Computed values

With r²SCAN, we obtain for AuCa2Sb [No. 123] a density of states within about 0.2 eV of the Fermi level of 0.272 states/eV per atom, a mean Fermi velocity of 7.209 10⁵ m/s, a Drude plasma energy (mean over directions) of 4.018 eV, a Drude plasma energy (in the basal plane) of 2.210 eV, a Drude plasma energy (along c) of 6.217 eV and a resistivity times mean free path, ρλ (mean over directions) of 24.11 10⁻¹⁶ Ω m².
Calculations on AgAuIn4 [P4/mmm] with LDA yield a density of states within about 0.4 eV of the Fermi level of 0.321 states/eV per atom and an energy of mixing from AuIn2 and AgIn2 in the Fm-3m structure of 0.215 meV/atom.
With HSE, we obtain for CN2Ni [No. 166] a volume of 10 Å³ per atom. When CN2Ni (P63/mmc) is measured, the volume is 9.98 Å³/atom (293 K, diffraction).
Calculations on NaCa2SbO [P4/mmm] with GGA-PBEsol yield a volume of 21 Å³ per atom.
Calculations on AgCu4Ta [No. 216] with HISS yield a volume of 13 Å³ per atom.
With r²SCAN+rVV10, we obtain for Br6In2KLa [No. 146] an energy of formation of -1.7 eV per atom.
With r²SCAN, we obtain for AgCsF5 [No. 12] a density of 4.460 g/cm³, a mean distance to the nearest neighbour of 2.122 Å, a lattice constant b of 4.216 Å, a lattice constant c of 6.813 Å, a β of the conventional cell of 127.8 ° and a mean distance from the Cs site to its 14 nearest neighbours of 3.274 Å.
Calculations on AgPdY2 [No. 38] with GGA-PBEsol (remark: without LO-TO splitting) yield a top optical phonon of 176 cm⁻¹.
Calculations on BaO3Zr [No. 167] with LDA yield a volume of 14 Å³ per atom. Measurements on BaO3Zr (Pm-3m) find a volume of 14.73 Å³/atom (diffraction).
With GGA-PBEsol, we obtain for Na2CaSnSTe3 [Cm] (+2% biaxial strain in the (100) plane) (remark: doubtful) a static permittivity of 8.
Calculations on GaIn3S2Se2 [No. 160] (ε_[11-20] = -1.5%, uniaxial) with r²SCAN+D3(BJ) yield a lattice constant a of 3.873 Å, a lattice constant c of 49.38 Å, a density of 4.989 g/cm³, a mean distance to the nearest neighbour of 2.530 Å, a shortest distance from In to its first shell of neighbours of 2.516 Å and a longest distance from In to its first shell of neighbours of 2.782 Å.
Calculations on CuLaPdZn [No. 160] (under biaxial strain of -3.6% in the (11-20) plane, other dimensions fixed) with PET-OMat-S (machine-learned potential) (remark: without LO-TO splitting) yield a top optical phonon of 222 cm⁻¹.
With GGA-PBEsol, we obtain for BiS2Tl [No. 166] (external pressure of 2 GPa) a volume of 25 Å³ per atom. In the lab, BiS2Tl (R-3m) at ambient pressure shows a volume of 26.59 Å³/atom (295 K, diffraction).
Calculations on AuCuIn2O4 [No. 187] (external pressure of 4 GPa) with GGA-PBEsol (remark: without LO-TO splitting) yield a top optical phonon of 715 cm⁻¹.
Calculations on Mg2Pb2SnS5 [R3m] (at 3 GPa) with r²SCAN+SOC yield a computed smallest direct gap of 0.794 eV.
Calculations on HgInNiRh [No. 216] with rVV10 yield a lowest optical phonon at the zone centre (negative if imaginary) of 102.0 cm⁻¹.
Calculations on AgS2Y [No. 10] with r²SCAN yield a volume of 23 Å³ per atom.
Calculations on Ga2S2Se [No. 9] ((001) biaxial strain, ε = -1%) with rSCAN yield an energy relative to the unstrained cell of 1.399 meV/atom and a mean in-plane stress, positive in tension of -0.752 GPa.
Calculations on Hg2MgS3 [No. 36] with PET-OMAD-S (machine-learned potential) yield a volume of 24 Å³ per atom.
Calculations on O3SSi2 [No. 5] with PET-OMAD-S (machine-learned potential) yield a volume of 17 Å³ per atom.
With r²SCAN, we obtain for AcHgO6I [P312] (-3% biaxial strain in the (0001) plane) a lattice constant a of 5.475 Å, a lattice constant c of 5.322 Å, a density of 7.819 g/cm³, a mean distance to the nearest neighbour of 1.997 Å, a shortest distance from Hg to its first shell of neighbours of 2.307 Å and a longest distance from Hg to its first shell of neighbours of 2.307 Å.
Calculations on LiPbP [P4/nmm] with HSE yield a computed smallest direct gap of 0.713 eV.
Calculations on V2MoPd [P4/nmm] with GGA-PBEsol yield a bulk modulus of 218 GPa.
With LDA, we obtain for CMnN2 [No. 187] a net moment of 0.0 μB per atom.
With LDA, we obtain for Ga2SeSi [No. 122] ((100) biaxial strain, ε = +1%) a computed smallest direct gap of 0.854 eV.
With MN12-L, we obtain for Br2HTl [No. 140] a mean electron mass of 0.32 electron masses.
With MACE-MPA-0 (machine-learned potential), we obtain for Cd3HgP4Sb4 [No. 160] a volume of 26 Å³ per atom.
Calculations on AgAuRb2S2 [No. 12] with PET-OMAD-S (machine-learned potential) yield an energy of formation of -0.7 eV per atom.
Calculations on Cl4Na2O2Ru [No. 139] with r²SCAN (remark: doubtful) yield a hole mass (harmonic mean over directions) of 2.255 m_e.
Calculations on CoTi2 [No. 139] with r²SCAN yield a lowest optical phonon at the zone centre (negative if imaginary) of 211.4 cm⁻¹.
With r²SCAN, we obtain for Sc4TiO8 [C2/m] (+0.75% biaxial strain in the (010) plane) a lattice constant a of 12.05 Å, a lattice constant b of 3.097 Å, a lattice constant c of 10.20 Å, a density of 3.692 g/cm³, a mean distance to the nearest neighbour of 2.002 Å and a shortest distance from O to its first shell of neighbours of 1.986 Å.
Calculations on Cl3CuZn [No. 36] with RS-DDH yield a computed smallest direct gap of 4.104 eV.